formula  space group  case  experimental value  theory  remark  result
magnesium tin nitride (MgSnN2)  P3m1, no. 156  -  -  mBJ  -  electron effective mass 0.17 electron masses
tetragonal TlS  I4/mcm, no. 140  -  volume 25.76 Å³/atom (diffraction)  LDA  -  volume 24.2 Å³ per atom
tin oxide (SnO2)  P4_2/nmc, no. 137  -  SnO2 (P42/mnm): formation enthalpy -580.9 kJ/mol (298 K, Barin thermochemical tables)  PBE  -  formation energy -1.28 eV per atom
In6AlP4As3  R3m, no. 160  uniaxially strained by +1% along [0001]  -  LDA  -  energy relative to the unstrained cell 0.871 meV/atom; uniaxial stress, positive in tension 1.089 GPa
magnesium cadmium oxide (Mg3CdO4)  Pm-3m, no. 221  ε_biax = -1.5% in the (111) plane, all other strains zero  -  r2SCAN  doubtful  hole mass (harmonic mean over directions) 0.714 m_e
PtPb4  Ccce  on the lattice of PtSn4  -  r2SCAN  doubtful  density of states within about 0.4 eV of the Fermi level 0.357 states/eV per atom
NbAs  P-6m2  -  -  WC  -  density of states within about 0.2 eV of the Fermi level 0.205 states/eV per atom; mean Fermi velocity 3.298 10⁵ m/s
Sr2Zn3O5  Immm  at 4 GPa  -  PBE  -  computed band gap 0.54 eV
HfSiC2  Pm, no. 6  -  -  LDA  -  formation energy -0.17 eV per atom
CSiO4  F-43m, no. 216  -  -  PBEsol  -  static dielectric constant 5.0
gallium aluminum arsenide (GaAl3As4)  Cc, no. 9  -  -  r2SCAN  -  mean distance from the As site to its 4 nearest neighbours 2.458 Å
Co-Ni-Cu compound Co3NiCu4  C2, no. 5  under biaxial strain of +1% in the (100) plane  -  EAM (force field)  -  volume 11.6 Å³ per atom